Calculated properties

According to r2SCAN+rVV10, PtPdCu6 (P4/mmm) has a theoretical E_g of 0.00 eV.

At the MVS level, V3Co6ZnGa2 (Immm) shows a magnetic moment per atom of 0.44 μB per atom.

According to PBEsol, Mg2NBr (R3m) (remark: doubtful: the cell is unstable against strain in DFT) has a c11 of 189.9 GPa, a c12 of 47.67 GPa, a c13 of 14.06 GPa, a c33 of 150.7 GPa and a c44 of -44.67 GPa.

According to HSE06, Hg2Zn3S2Te3 (R3m) ((10-10) plane strained biaxially by +0.5%) has a total energy per atom referenced to zero strain of 0.422 meV per atom and a mean biaxial stress (tension positive) of 0.473 GPa.

According to TASK, ordered AlP0.75As0.25 (P-4m2) ((001) plane strained biaxially by -1%) has a theoretical min. direct gap of 2.410 eV.

At the optB88-vdW level, Ba2As (I4/mmm) (+3% biaxial strain in the (100) plane) shows a near-Fermi-level density of states (DOS, window half-width ≈ 0.2 eV) of 0.611 states/eV per atom.

At the r2SCAN level, MgIn2SeS3 (P1) shows a hole eff. mass (directional harmonic avg.) of 0.574 m_0, a highest Gamma-point phonon wavenumber of the calculated cell of 344.1 cm⁻¹ and an energy of mixing ΔE_mix (reference states: MgIn2Se4 and MgIn2S4, both in space group I-4) of 1.694 meV per atom.

According to r2SCAN, Ag2Cd2In2TeSe5 (P1) has a density of 5.624 g/cc, a mean nearest-neighbor separation of 2.624 Å, a cell parameter a of 7.538 Å, a b-axis lattice constant of 7.553 Å, a lattice parameter c of 7.580 Å and a mean Cd-site bond distance (CN = 4) of 2.699 Å.

At the PET-OMAD-S (machine-learned potential) level, MgIn2Te4 (I4/m) shows a bulk modulus B of 16 GPa.

At the HSE12s level, Au5Ag (P4/mmm) shows a theoretical E_g of 0.00 eV.

At the PBEsol level, Ti3Pt2PdGa2Al (Amm2) shows a V/N of 15.3 Å^3/atom.

At the HSE06+D3(BJ) level, ordered AuBr0.5I0.5 (P-421m) (remark: doubtful: it relaxed to a cell whose proportions differ from the given one's by over 8%) shows a c13 of 17.33 GPa, a c33 of 28.22 GPa, a c44 of 8.28 GPa and an isotropic Poisson ratio (VRH) of 0.347.

At the LDA level, MgZrAuAg (F-43m) shows a near-Fermi-level density of states (DOS, window half-width ≈ 0.2 eV) of 0.427 states/eV per atom and a ⟨v_F⟩ of 5.073 10⁵ m/s.

At the r2SCAN level, BaZnO2 (Cmcm) shows a highest Gamma-point phonon wavenumber of the calculated cell of 656.3 cm⁻¹.

According to PBEsol, MgZn5Se2Te4 (P3m1) has a theoretical E_g of 0.77 eV.

According to HSE06, Cu2ZnGeSe3Te (Cm) has a V/N of 23.4 Å^3/atom.

According to HSE06, HgBe3S2Se2 (Pmm2) has a density of 5.139 g/cc, a mean nearest-neighbor separation of 2.216 Å, a cell parameter a of 3.642 Å, a b-axis lattice constant of 3.676 Å, a lattice parameter c of 10.85 Å and a mean Be-site bond distance (CN = 4) of 2.191 Å.

As measured, BP (F-43m) has a smallest direct gap of 4.25 eV (film, photo- and electroreflectance). According to PBEsol, zinc-blende BP (F-43m) (+2% uniaxial strain along [110], other dimensions held) has a theoretical min. direct gap of 3.145 eV.

According to r2SCAN+rVV10, SrMg5As4 (P-3m1) (remark: doubtful: it includes the strain energy of another functional's geometry) has a ΔE_f of -0.95 eV atom⁻¹.

According to mTASK, Gd2Si2O7 (C2/m) has a magnetic moment per atom of 1.27 μB per atom.

At the PBEsol level, CuAl3P2Te2 (P-4m2) shows a bulk modulus B of 71 GPa.

At the HSEsol level, BaPtZn2Si (I4mm) (same cell size and shape as BaPtZn2Ge) shows a theoretical E_g of 0.00 eV.

Measurements on unstrained TaTe4 (P4cc) find a volume of 28.89 Å³/atom (diffraction). At the HISS+SOC level, TaTe4 (P4/mcc) (uniaxial strain ε = +0.8% along [001]) shows a V/N of 29.5 Å^3/atom.

According to HSE06, NbW2C (Cmcm) has a near-Fermi-level density of states (DOS, window half-width ≈ 0.2 eV) of 0.449 states/eV per atom.